Computed values

compound	symmetry	system	expt.	theory	remark	volume [A^3/atom]
SnGeSi4N8	#6	-	-	GFN1-xTB (tight binding)	-	12
4H-SiC	-	ε_biax = -1% in the (0001) plane	unstrained SiC (R3m): volume = 10.36 Å³/atom (diffraction)	GGA-PBEsol	-	10
InGaZnO4	#160	-	-	r²SCAN	-	12
AgIn	#187	-	-	GGA-PBEsol	-	20
TlCdI3	#63	-	-	r²SCAN	-	37
HfZr2VO8	#156	-	-	rev-vdW-DF2	-	13
ZnCdHfGeO6	#146	ε_biax = +2.25% in the (0001) plane	-	GGA-PBE	-	12
cubic CsPbI3	-	P = 2 GPa	CsPbI3 (Pnma) at ambient pressure: volume = 44.51 Å³/atom (295 K, diffraction)	PET-OMAD-S+D3(BJ) (machine-learned potential)	-	43
Ge2SiN4	Cc	-1.5% biaxial strain in the (100) plane	-	GGA-PBEsol	-	11
antifluorite K2Te	-	P = 2 GPa	K2Te (Fm-3m) at ambient pressure: volume = 46.50 Å³/atom (diffraction)	r2SCAN+D3(BJ)	-	40
Y2Sc2AlInN6	#10	-	-	r²SCAN	-	12
AgAuBr2	#156	P = 1.5 GPa	-	PET-MAD-S 1.6+D3(BJ) (machine-learned potential)	-	25
ZB GaAs	-	uniaxial strain ∥ [111]: -1%	unstrained GaAs (F-43m): volume = 22.59 Å³/atom (diffraction)	GGA-PBEsol	-	23
Y2CH2	#119	-	-	vdW-DF-cx	-	21
CaHgGeSb2	#187	ε_biax = -2.4% in the (0001) plane	-	r²SCAN	-	31
ordered MoS1.25Te0.75	#6	uniaxial strain ∥ [010]: +3%	-	PBE+D3(BJ)	-	20
Al2O3	#148	-	Al2O3 (R-3c): volume = 8.48 Å³/atom (diffraction)	PBE+D3(BJ)	-	9
Ge2CO6	C2	-1.6% biaxial strain in the (001) plane	-	GGA-PBEsol	-	11
ilmenite-type CaSnO3	-	uniaxial strain ∥ [0001]: +0.5%	unstrained CaSnO3 (R-3): volume = 13.29 Å³/atom (diffraction)	GGA-PBEsol	-	13
hexagonal ZnTe	#186	-	volume = 27.59 Å³/atom (diffraction)	PBE+D3(BJ)	-	29
AlSb	F-43m	-	volume = 28.86 Å³/atom (diffraction)	PET-OMat-S (machine-learned potential)	-	30
NaMg	#59	-	-	MACE-MPA-0 (machine-learned potential)	-	28
InGaO3	#148	ε_biax = +2% in the (0001) plane	unstrained InGaO3 (P63/mmc): volume = 11.42 Å³/atom (diffraction)	PBEsol+D3(BJ)	-	11
FeGaO3	#155	-	-	MACE-MPA-0 (machine-learned potential)	not the ground state	10